Simulation summary

formula  symmetry  system  method  result  lab value
monoclinic C2H4P4  Cc, #9  under an applied pressure of 3 GPa  r2SCAN+D3(BJ)-ATM  mean atomic volume 13.3 Å³ per atom  -
TlInB2O6  R-3  -2% biaxial strain in the (11-20) plane  LDA  mean atomic volume 10.6 Å³ per atom  -
Pb5Sn2Te7  Immm  -  LDA  calculated VBM–CBM gap 0.47 eV  -
CoV3P4  Pm  -  PET-OMat-S (machine-learned potential)  B_0 159 GPa  -
tetragonal Pb4Rh2Au2CN  I4/mmm, #139  -  WC  formation enthalpy 0.39 eV per atom  -
skippenite (Bi2Se2Te)  R-3m  +4.5% biaxial strain in the (11-20) plane  HSE06+D3  mean atomic volume 33.2 Å³ per atom  unstrained Bi2Se2Te (R-3m): volume 29.43 Å³/atom (diffraction)
tetragonal BaAgPSe4  I-4, #82  at the lattice parameters of BaAgPS4  HSE  calculated VBM–CBM gap 2.33 eV  -
triclinic SrAg2BiF8  P-1, #2  -  r²SCAN  formation enthalpy -2.44 eV per atom  -